## orthorhombic PtNiSi2 (Pmc21)
r2SCAN results
remark: doubtful: it includes the strain energy of another functional's geometry
formation energy: -0.58 eV/atom

## rhombohedral MgS2 (R-3m)
PET-OMAD-S (machine-learned potential) results
formation energy: -0.90 eV/atom

## rhombohedral ordered In0.5Ga1.5O3 (R3)
HSEsol results
remark: doubtful: it includes the strain energy of another functional's geometry
energy of mixing from In2O3 and Ga2O3 in the R-3c structure: 24.23 meV/atom

## trigonal ordered W0.25Mo0.75Se0.5Te1.5 (P3m1), bismuth replacing molybdenum (site 1 of 3), 1 out of 9
LDA results
remark: doubtful: it includes the strain energy of another functional's geometry
substitution energy: 3.43 eV

## trigonal AgGaO2 (silver gallate) (P3m1)
revPBE results
remark: doubtful: it includes the strain energy of another functional's geometry
formation energy: -0.83 eV/atom

## orthorhombic TlPbI3 (thallium lead triiodide) (Cmcm)
PBEsol results
remark: doubtful
hole mass (harmonic mean over directions): 0.637 m_e

## (0001)-oriented phenacite-type trigermanium tetranitride surface, 7.7 Å thick
r2SCAN results
electron affinity: 4.98 eV

## β-gallium monoselenide, isolated sheet, 1-layer
LDA results
formation energy: -0.52 eV/atom

## rhombohedral MnBi2Te4 (R-3m), iodine replacing tellurium (next to 3 Mn), 1 out of 16
PBE+D3(BJ) results
lattice constant a: 4.276 Å
lattice constant c: 40.49 Å
mean distance from the doped site to its 3 nearest neighbours: 3.004 Å
change in volume per atom: 0.199 %

## monoclinic PbSeO3 (lead(II) selenite) (P21/m), isolated sheet, 2 monolayers
PBE0@PBE results
ionization energy: 7.12 eV

## trigonal ordered In0.5Al0.5Sb (P3m1), selenium replacing antimony (site 3 of 6), 1 out of 18
PBE results
remark: doubtful: it includes the strain energy of another functional's geometry
substitution energy: -0.40 eV

## cubic HgTe (mercury(II) telluride) (F-43m), (110) face, 9.4 Å thick
HSE06 results
theoretical band gap: 1.24 eV
observed: bulk HgTe (F-43m): band gap = 0 eV (a semimetal, at an unstated temperature)

## bismuthinite (bismuth sulphide)
PBE+D3(BJ) results
hole mass (harmonic mean over directions): 1.523 m_e

## (10-10)-oriented delta′-niobium(III) nitride surface, 10.3 Å thick
LDA results
density of states within about 0.2 eV of the Fermi level: 0.544 states/eV per atom

## hexagonal Ag4B3C (P-6m2)
SevenNet-0 (machine-learned potential) results
formation energy: 0.39 eV/atom

## monoclinic TiPtNi2Si4 (Pm), cobalt replacing nickel (site 1 of 2), 1 out of 8
PBE results
density of states within about 0.4 eV of the Fermi level: 0.570 states/eV per atom

## Cr3Si-type triniobium aluminide
PBEsol results
density of states within about 0.4 eV of the Fermi level: 1.285 states/eV per atom

## tetragonal B3P2As (I-4m2), neutral boron-site vacancy (next to 4 P), 30-atom simulation cell, with respect to the elemental phases
AM05 results
remark: doubtful: it includes the strain energy of another functional's geometry
formation energy: 3.77 eV

## LiSrSb (Pnma), Se substituting for Sb, 1 in 8
LDA results
substitution energy: -0.48 eV

## (0001)-oriented ilmenite-type lithium metaniobate surface (R-3), 18.9 Å thick
PW91 results
remark: doubtful: it includes the strain energy of another functional's geometry
surface energy: 0.40 J/m2

## CsI (caesium iodide), (001) surface slab, approx. thickness 8 Å, Rb instead of the outermost Cs
HSE03 results
electron affinity: 1.61 eV

## orthorhombic ordered Ge0.5Si0.5O2 (Cmmm), neutral germanium-site vacancy, 24-atom simulation cell, with respect to the elemental phases
AM05 results
remark: doubtful: it includes the strain energy of another functional's geometry
formation energy: 10.11 eV

## Ti2N2ClBr (Pmm2), sheet, 1 layer
r²SCAN+rVV10 results
remark: doubtful
electron affinity: 5.57 eV

## monoclinic Sn2PtS2Se4 (Cm)
PBE results
remark: doubtful: the gap is so narrow that the bands may be inverted
mean electron effective mass: 0.34 m_e

## (110)-oriented orthorhombic CrCoCu surface (Imm2), 10.1 Å thick
LDA results
remark: doubtful
work function: 5.38 eV

## SnHf2SiO8 (Pmmm)
PBE results
mean electronic relative permittivity: 4.518
long-wavelength refractive index (mean over directions): 2.126

## orthorhombic tridymite (silicon(IV) oxide) (C2221), (110) face, 13.0 Å thick
PBE results
theoretical band gap: 2.05 eV
observed: bulk SiO2 (amorphous, fused silica): band gap = 9.0 eV (298 K)

## rhombohedral moly disulfide, isolated sheet, 4 monolayers
PBE+D3(BJ) results
cleavage energy: 0.55 J/m2

## (110)-oriented inverse Heusler Fe2NiSi surface, 7.9 Å thick
PBEsol results
work function: 4.88 eV

## tetragonal MnAl (manganese aluminum) (P4/mmm), (110) face, 7.7 Å thick
PBEsol results
work function: 4.60 eV

## Y2Si2O7 (YPS), (110) surface slab, approx. thickness 11 Å, S instead of the outermost O
HSE06@PBE results
ionization energy: 7.49 eV

## ZrTiO4 (I41/a), (001) surface, 7.8 Å film
rigid-ion Morse (force field) results
surface energy: 1.25 J/m2